DFT-r2SCAN gives orthorhombic Sr2RuRhFe2Si4 [C222] an E_form of -0.51 eV atom⁻¹.

DFT-PBEsol predicts that Ti6CN5 [P-3m1] has an atomic volume of 9.4 Å^3/atom.

mTASK gives hexagonal ScAlCO [P6_3mc] a computed VBM–CBM gap of 2.14 eV.

vdW-DF3-opt2 predicts that tetragonal Nb4Au [I4/m] has a density of electronic states g(E) within roughly 0.4 eV on either side of the Fermi level of 1.001 states/eV per atom.

DFT-HSE06 predicts that NaLi3B2F10 [C2/m] has a lattice constant a of 12.90 angstrom, a lattice parameter b of 5.351 angstrom, a calculated density of 2.396 g/cm3, a mean nearest-neighbor separation of 1.613 angstrom, an angle between the a and c axes of the conventional cell of 113.3 degrees and a shortest F–neighbor distance in the first coordination shell of 1.391 angstrom.

HSE06+D3 gives orthorhombic Cl [Cmce] (at 4 gigapascals) (remark: without LO-TO splitting) a highest optical phonon frequency at Γ of 550 cm^-1. As measured, Cl (Cmce) at ambient pressure has a highest zone-centre phonon of 540 cm⁻¹ (15 K, Raman spectroscopy).

MACE-MPA-0 (machine-learned potential) gives La3O2S [P-3m1] an incompressibility of 100 GPa.

DFT-PBEsol predicts that tetragonal AgGaO2 [I-42d] (under uniaxial strain of -2.4% in the [110] direction) has a computed VBM–CBM gap of 0.00 eV. When unstrained AgGaO2 (β, cristobalite type) is measured, the band gap is 2.18 eV.

r2SCAN0 predicts that trigonal Al3P2Sb [P3m1] (under uniaxial strain of -1.6% in the [11-20] direction) has a computed VBM–CBM gap of 1.47 eV.

rMGGAC gives As4O2Se3S [P1] a me* of 0.25 m₀.

DFT-PBEsol gives monoclinic BaGe2O5 [C2/c] an atomic volume of 12.9 Å^3/atom.

DFT-PBEsol gives tetragonal Zr2Ru3In [P4/mmm] a stiffness matrix element C33 of 320.7 GPa, a stiffness matrix element C44 of 73.07 GPa, a ħω_p (directional average) of 4.636 eV, a free-carrier plasma energy in the ab plane of 4.617 eV, an intraband plasma energy for polarisation parallel to the c axis of 4.674 eV and a direction-averaged ρλ of 14.04 10⁻¹⁶ Ω m².

BEEF-vdW predicts that GaSb3Se3Te3 [Pm] has an E_form of -0.19 eV atom⁻¹.

AFQMC predicts that B3 ZnO has an incompressibility of 149 GPa. As measured, ZnO (P63mc) has a bulk modulus of 141.4 GPa.

DD-r2SCANH gives orthorhombic SiO2 [C222_1] (+3.6% [100]/[010] shear strain) a computed VBM–CBM gap of 10.56 eV. As measured, unstrained SiO2 (amorphous) has a band gap of 8.9 eV (approximate).

DFT-PBEsol gives monoclinic BiO2 [C2/c] (under uniaxial strain of +2% in the [001] direction) a total (electronic + ionic) dielectric constant of 29.3.